DFT results

Compound & Space group & System & experiment & Functional & Remark & Result \\
\hline
Mo1 W2(010) surface & Cmmm & 9.5 Å slab & - & EAM (force field) & - & surface energy 2.7 J/m2 \\
Al2 Ga2 S1 Se1 Te2 & - & sheet & - & GGA-PBEsol & - & energy of mixing from Al4Te2SeS and Ga4Te2SeS as such sheets -17.80 meV/atom \\
fluorite CdF$_2$(110) surface & - & 9.7 Å slab & CdF2 (fluorite, Fm-3m): electron affinity = 4 eV (single crystal, photoemission yield) & GGA-PBEsol & - & electron affinity 4.8 eV \\
MgPb & Pmma & (100) surface, 16.0 Å film & - & r²SCAN & doubtful: it includes the strain energy of another functional's geometry & surface energy 0.4 J/m2 \\
1T-TaS$_2$ & P-3m1 & - & TaS2 (Fmm2): volume = 35.06 Å³/atom (diffraction) & PBE+D3(BJ) & - & volume 18 Å³/atom \\
Al1 Ga1 In2 N4 & I-4 & - & - & HSE06@PBE & - & computed widest gap near the Fermi level 2.042 eV; computed gap between filled and empty levels 2.042 eV \\
Cd2AsP3 & C2 & neutral Cd vacancy, 24-atom cell & - & HSE06 & - & computed widest gap near the Fermi level 1.265 eV; computed gap between filled and empty levels 0.064 eV \\
wurtzite CuCl & - & - & CuCl (sphalerite, F-43m): band gap = 3.4 eV (4.2 K, direct) & PBE+D3 & - & computed smallest direct gap 0.547 eV \\
Zr2AlC MAX phase & P63/mmc & neutral Al-on-Zr antisite, 32-atom cell, from the pure elements & - & LAK & doubtful: it includes the strain energy of another functional's geometry & formation energy 2.0 eV \\
Ge1 Si3 Sn2(100) surface & Imm2 & 6.2 Å thick hydrogen-passivated film & - & GGA-PBE & - & computed band gap 1.1 eV \\
Ag2BiNbO6 & R3 & - & - & GGA-PBEsol & - & density of states within about 0.4 eV of the Fermi level 0.478 states/eV per atom \\
Mo3 Se12 W1 & P4 & - & - & GFN1-xTB (tight binding) & - & bulk modulus 39 GPa \\
MnP-type NiGe(010) surface & - & 3.5 Å slab & - & revPBE & doubtful: it includes the strain energy of another functional's geometry & surface energy 1.0 J/m2 \\
S8 Sn3 V1 & P-3m1 & sheet, N = 2 layers & - & LDA & - & computed band gap 0.0 eV \\
Ge3Si2C & Cm & neutral Ge-on-Si antisite (next to 2 C), 36-atom cell & - & GGA-PBEsol & - & largest shift of a host atom 0.105 Å \\
Sr2CuO3 & Immm & (001) surface, 6.3 Å film & - & GGA-PBEsol & - & mean distance to the nearest neighbour 2.132 Å; distance between the film's outermost nuclei 3.852 Å; shortest distance between two atoms 1.926 Å \\
Mo1 Nb1 S2 Se2 & P3m1 & - & - & GFN1-xTB (tight binding) & doubtful: it relaxed to a cell whose proportions differ from the given one's by over 8% & density of states within about 0.4 eV of the Fermi level 0.523 states/eV per atom \\
Ag1 Mn2 Ni1 & P4/mmm & - & - & MACE-MPA-0 (machine-learned potential) & - & elastic constant C44 78.39 GPa; Poisson's ratio (Hill average) 0.319; longitudinal speed of sound in a polycrystal 4.729 km/s; transverse speed of sound in a polycrystal 2.436 km/s; elastic Debye temperature 332.5 K \\
Ge1 Si5(010) surface & Imm2 & 11.6 Å thick hydrogen-passivated film & - & GGA-PBE & - & ionization potential 4.5 eV \\
monoclinic Cu$_2$SnS$_3$(010) surface & - & 5.8 Å slab & - & GGA-PBE & - & electron affinity 4.8 eV \\
HfWSn2Si4O16 & P-4m2 & - & - & GGA-PBEsol & - & density of states within about 0.4 eV of the Fermi level 0.211 states/eV per atom; energy of mixing from HfSnSi2O8 and WSnSi2O8 in the I-4m2 structure 3.837 meV/atom \\
Ti2V2GeSi7 & C2 & - & - & GGA-PBE & - & lattice constant a 8.496 Å; lattice constant b 8.184 Å; lattice constant c 4.726 Å; β of the conventional cell 90.02 ° \\
Cl1 I1 Tl2 & Amm2 & sheet, number of layers: 1 & - & rev-vdW-DF2 & - & formation energy -0.8 eV/atom \\
Pt1 Se4 Ti1 & P-3m1 & - & - & GGA-PBEsol & - & density of states within about 0.4 eV of the Fermi level 0.313 states/eV per atom \\